Calculated properties

According to PBEsol, hexagonal RbYS₂ in P6₃/mmc, No. 194 (remark: without LO-TO splitting) has a highest-frequency Γ mode without LO–TO splitting of 307 cm⁻¹.
According to PBEsol, MoSi2-type Ti2Pd in I4/mmm (remark: without LO-TO splitting) has a highest-frequency Γ mode without LO–TO splitting of 317 cm⁻¹.
Experiment gives SiC (3C (zinc blende), F-43m) a highest zone-centre phonon of 797.5 cm⁻¹ (292 K, FTIR reflectance). At the HSE06 level, 4H-SiC (remark: without LO-TO splitting) shows a highest-frequency Γ mode without LO–TO splitting of 943 cm⁻¹.
At the MACE-MPA-0 (machine-learned potential) level, Mg9CdIn2 in P-3m1 (remark: without LO-TO splitting) shows a highest-frequency Γ mode without LO–TO splitting of 215 cm⁻¹.